Calculated properties

Compound & Symmetry & System & Theory & Remark & Result & experiment \\
\hline
NaCdSb & #129 & - & HSE06 & - & calculated largest eigenvalue gap in the neighborhood of the Fermi level 0.772 eV; calculated occupied-unoccupied gap 0.772 eV & - \\
BeCdGeO$_{4}$ & #82 & Pb substituting for Ge, 1 of 5 replaced & HSE06 & - & calculated largest eigenvalue gap in the neighborhood of the Fermi level 3.400 eV; calculated occupied-unoccupied gap 3.400 eV & - \\
K$_{2}$UO$_{4}$ & #139 & neutral U vacancy, 35-atom simulation cell & SCAN+rVV10 & doubtful & calculated largest eigenvalue gap in the neighborhood of the Fermi level 1.683 eV & - \\
Ta2VO6 & C2/m & - & vdW-DF-C09 & - & calculated largest eigenvalue gap in the neighborhood of the Fermi level 0.359 eV; calculated occupied-unoccupied gap 0.359 eV & - \\
CaWO$_{4}$ & #15 & Mn substituting for W, 1 of 4 replaced & PBE0 & doubtful & calculated largest eigenvalue gap in the neighborhood of the Fermi level 2.964 eV & - \\
TlCuHfS$_{3}$ & #63 & - & CAM-B3LYP & - & calculated largest eigenvalue gap in the neighborhood of the Fermi level 4.386 eV; calculated occupied-unoccupied gap 4.386 eV & - \\
Cs2HgI4 & P21 & Se substituting for I (site 3 of 4), 1 in 16 & DSH & doubtful & calculated largest eigenvalue gap in the neighborhood of the Fermi level 2.723 eV & - \\
Fr$_{2}$TlTaO$_{4}$ & #44 & neutral Tl vacancy, 32-atom simulation cell & r2SCAN0 & doubtful & calculated largest eigenvalue gap in the neighborhood of the Fermi level 2.544 eV & - \\
Cd$_{5}$ZnS$_{2}$Se$_{4}$ & #157 & neutral Se vacancy (site 1 of 2), 36-atom simulation cell & B3PW91 & - & calculated largest eigenvalue gap in the neighborhood of the Fermi level 2.754 eV; calculated occupied-unoccupied gap 2.754 eV & - \\
Cd2HgO3 & Cm & - & HSE06 & - & calculated largest eigenvalue gap in the neighborhood of the Fermi level 0.325 eV; calculated occupied-unoccupied gap 0.325 eV & - \\
LaSb5O12 & R-3m & Sm substituting for La, 1 in 4 & PBEsol & - & calculated largest eigenvalue gap in the neighborhood of the Fermi level 2.454 eV; calculated occupied-unoccupied gap 0.000 eV & - \\
Na$_{4}$BaAs$_{2}$ & #166 & - & PBEsol & - & calculated largest eigenvalue gap in the neighborhood of the Fermi level 0.585 eV; calculated occupied-unoccupied gap 0.585 eV & - \\
Sc$_{2}$In$_{3}$AlN$_{6}$ & #25 & - & HSE06 & - & calculated largest eigenvalue gap in the neighborhood of the Fermi level 2.001 eV; calculated occupied-unoccupied gap 2.001 eV & - \\
Rb5NaO2Te & P4/mmm & neutral Te-on-Na antisite, 36-atom cell & r2SCAN & - & calculated largest eigenvalue gap in the neighborhood of the Fermi level 0.821 eV; calculated occupied-unoccupied gap 0.000 eV & - \\
Rb$_{3}$PtH$_{5}$ & #127 & Ga substituting for Pt, 1 of 4 replaced & HSE06 & - & calculated largest eigenvalue gap in the neighborhood of the Fermi level 3.244 eV; calculated occupied-unoccupied gap 0.260 eV; net μ$_{spin}$ per cell 1 μ_B; maximum local spin moment 0.035 μ_B & - \\
Mg$_{3}$Cd$_{2}$ZnSe$_{6}$ & #156 & Cl substituting for Se (next to 1 Mg and 3 Zn), 1 of 24 replaced & HSE06 & doubtful: a missing or small moment may come from starting with too little spin, or none & calculated largest eigenvalue gap in the neighborhood of the Fermi level 1.595 eV; calculated occupied-unoccupied gap 0.000 eV; net μ$_{spin}$ per cell 0.000 μ_B; maximum local spin moment 0.000 μ_B & - \\
Cd5SSeTe3 & P1 & - & r2SCAN+SOC & - & calculated largest eigenvalue gap in the neighborhood of the Fermi level 0.681 eV; calculated occupied-unoccupied gap 0.681 eV & - \\
Cd$_{3}$SbClI$_{2}$ & #6 & Se substituting for I (2-fold site), 1 of 8 replaced & r2SCAN & - & calculated largest eigenvalue gap in the neighborhood of the Fermi level 0.788 eV; calculated occupied-unoccupied gap 0.000 eV & - \\
FrNiBr$_{3}$ & #194 & neutral Fr self-interstitial, 30-atom simulation cell & HSE03 & - & calculated largest eigenvalue gap in the neighborhood of the Fermi level 2.170 eV; calculated occupied-unoccupied gap 0.000 eV; net μ$_{spin}$ per cell 11 μ_B; maximum local spin moment 1.640 μ_B & - \\
Ca$_{9}$Sn$_{3}$O$_{2}$ & #164 & In substituting for Sn (site 2 of 2), 1 of 6 replaced & HSE12 & doubtful: the moment doesn't fit the electron count, so bands are partly filled on this k-mesh & calculated largest eigenvalue gap in the neighborhood of the Fermi level 0.373 eV; calculated occupied-unoccupied gap 0.000 eV; net μ$_{spin}$ per cell 0.500 μ_B; maximum local spin moment 0.055 μ_B & - \\
AsSeS & #1 & - & HLE17 & - & calculated largest eigenvalue gap in the neighborhood of the Fermi level 1.708 eV; calculated occupied-unoccupied gap 1.708 eV & - \\
rhombohedral perovskite BiAlO$_{3}$ & - & - & HSE06 & - & calculated largest eigenvalue gap in the neighborhood of the Fermi level 4.153 eV; calculated occupied-unoccupied gap 4.153 eV & - \\
CdZnSSe & #6 & neutral Se vacancy (site 1 of 4), 32-atom simulation cell & DSH & - & calculated largest eigenvalue gap in the neighborhood of the Fermi level 2.323 eV; calculated occupied-unoccupied gap 2.323 eV & Cd0.5Zn0.5S0.5Se0.5 (wurtzite, P63mc): band gap = 2.43 eV (film, 300 K, optical transmission) \\
Sc2Al3N5 & Imm2 & C substituting for N (next to 4 Al), 1 in 25 & HSE06 & doubtful & calculated largest eigenvalue gap in the neighborhood of the Fermi level 1.666 eV & - \\